compound & symmetry & case & theory & result & measured \\
\hline
rhombohedral Zr3NbCo8 & R3m & tantalum replacing zirconium (next to 12 Co, 1 Nb and 3 Zr), Ta doping level: 11.1% & r2SCAN-L & mean density of states in a window of roughly ±0.4 eV centred on EF 1.328 states/eV per atom & - \\
tetragonal Ba2MgAl3Ge4 & P-4m2 & - & HSE & mean density of states in a window of roughly ±0.4 eV centred on EF 0.230 states/eV per atom & - \\
trigonal Ba3Ti2PbO9 & P-3m1 & neutral missing barium atom (site 2 of 2), calculated in a cell of 30 atoms & r²SCAN & mean outward NN displacement Δr around the defect 0.028 Å; largest displacement of a host atom 0.163 Å & - \\
triclinic Ta9As2Te16 & P1 & well-separated dopants & r2SCAN+rVV10+SOC & mean density of states in a window of roughly ±0.4 eV centred on EF 0.402 states/eV per atom & - \\
tetragonal Ti8In (100) surface & I4/mmm & 8.9 Å thin film & r²SCAN & ⟨dNN⟩ 2.820 Å; vertical distance between the film's topmost and bottommost nuclei 7.198 Å; shortest interatomic contact 2.763 Å & - \\
rhombohedral CuInS2 (11-20) surface & R3m & 3.9 Å thin film & r²SCAN & calculated lowest direct bandgap 1.762 eV & bulk CuInS2 (chalcopyrite, I-42d): band gap 1.55 eV (single crystal, 4.2 K, photoluminescence) \\
tetragonal Fe4CoSi (110) surface & P4/mmm & 7.9 Å thin film & HISS & electron work function 4.63 eV & - \\
orthorhombic Cs2RbMnO4 (100) surface & Imm2 & 9.4 Å thin film & GGA-PBEsol & CBM depth below vacuum 1.94 eV & - \\